First-principles data

Calculations on ordered Hg₀.₅Zn₀.₅S₀.₂₅Te₀.₇₅ (space group R3m) with Stillinger-Weber (force field) yield a lowest optical phonon at the zone centre (negative if imaginary) of 29.77 cm⁻¹. With MACE-MPA-0 (machine-learned potential), we obtain for ordered AlP₀.₁₂₅As₀.₃₇₅Sb₀.₅ (space group C2) a lowest optical phonon at the zone centre (negative if imaginary) of 61.72 cm⁻¹. With SevenNet-0 (machine-learned potential), we obtain for Cs₃SO₄F (space group I4/mcm) a lowest optical phonon at the zone centre (negative if imaginary) of 19.71 cm⁻¹. Calculations on Mg4Rh2PtAu (space group R-3m) with PET-OMAD-S (machine-learned potential) yield a lowest optical phonon at the zone centre (negative if imaginary) of 76.44 cm⁻¹. With PET-MAD-S 1.6+D3(BJ) (machine-learned potential), we obtain for BNH2 (space group P43212) (at 1 GPa) a lowest optical phonon at the zone centre (negative if imaginary) of 58.99 cm⁻¹. Calculations on a two-dimensional (2D) nanosheet of CdSnSeTe (in-plane εxx = εyy = -1%) with LDA yield a lowest optical phonon at the zone centre (negative if imaginary) of 14.79 cm⁻¹. With GGA-PBEsol, we obtain for Ta₃MoCo₂Cu₂ (space group P4mm) a lowest optical phonon at the zone centre (negative if imaginary) of -59.04 cm⁻¹. With PET-OMat-S (machine-learned potential), we obtain for Pt3Fe2Co (space group Pmm2) a lowest optical phonon at the zone centre (negative if imaginary) of 51.12 cm⁻¹. With MACE-MPA-0 (machine-learned potential), we obtain for Zr₆GeSb (space group Pm3̄) a lowest optical phonon at the zone centre (negative if imaginary) of 97.79 cm⁻¹. With MACE-MPA-0 (machine-learned potential), we obtain for Hf₄AuAsO₂ (space group P6̄m2) a lowest optical phonon at the zone centre (negative if imaginary) of 40.53 cm⁻¹. Calculations on Mn₃Al₅ (space group P4/mmm) with GGA-PBEsol yield a lowest optical phonon at the zone centre (negative if imaginary) of 138.3 cm⁻¹. Calculations on CH3F2NOS (space group P-1) (at 2 GPa) with rVV10 yield a lowest optical phonon at the zone centre (negative if imaginary) of 40.35 cm⁻¹. Calculations on Sn₄TiS₄Se₆ (space group P3m1) with PET-OMat-S+D3(BJ) (machine-learned potential) yield a lowest optical phonon at the zone centre (negative if imaginary) of 13.18 cm⁻¹. Calculations on Sc₄Sb₂PTe (space group P4/mmm) with GGA-PBEsol yield a lowest optical phonon at the zone centre (negative if imaginary) of 54.59 cm⁻¹. Measurements on unstrained PbSb2O6 (P-31m) find a refractive index of 1.92 (at 589 nm, along c, immersion in Cargille liquids). Calculations on rosiaite-type lead metaantimonate ([11̄00] axis strained uniaxially by +1.5%) with GGA-PBEsol yield a lowest optical phonon at the zone centre (negative if imaginary) of 73.78 cm⁻¹, a mean electronic relative permittivity of 4.547 and a long-wavelength refractive index (mean over directions) of 2.132. Calculations on YTiZr₆ (space group P6̄m2) with MACE-MPA-0 (machine-learned potential) yield a lowest optical phonon at the zone centre (negative if imaginary) of 56.05 cm⁻¹. With SevenNet-0 (machine-learned potential), we obtain for HfCuF₆ (space group R3̄) a lowest optical phonon at the zone centre (negative if imaginary) of 45.54 cm⁻¹. Calculations on Sn2Cd3Se2Te3 (space group Imm2) with PET-OMAD-S (machine-learned potential) yield a lowest optical phonon at the zone centre (negative if imaginary) of -29.93 cm⁻¹. With GGA-PBEsol, we obtain for Na₂CdSnCl₆ (space group R3) a lowest optical phonon at the zone centre (negative if imaginary) of 65.22 cm⁻¹. Calculations on W2Co3Al3 (space group P4mm) with MACE-MPA-0 (machine-learned potential) yield a lowest optical phonon at the zone centre (negative if imaginary) of 94.59 cm⁻¹. Calculations on C₅H₁₀N₁₀O₂ (space group P1̄) with rVV10 yield a lowest optical phonon at the zone centre (negative if imaginary) of 40.55 cm⁻¹. Calculations on Ta₂MoPt (space group P4/mmm) with MACE-MPA-0 (machine-learned potential) yield a lowest optical phonon at the zone centre (negative if imaginary) of 69.68 cm⁻¹. With GGA-PBEsol, we obtain for MnFe4Pt3Pd4 (space group Pmmm) (remark: not the ground state; doubtful: it relaxed to a cell whose proportions differ from the given one's by over 8%) a lowest optical phonon at the zone centre (negative if imaginary) of 65.21 cm⁻¹. Calculations on Cu₃BiO₄ (space group I4̄2m) with MACE-MPA-0 (machine-learned potential) yield a lowest optical phonon at the zone centre (negative if imaginary) of -83.23 cm⁻¹.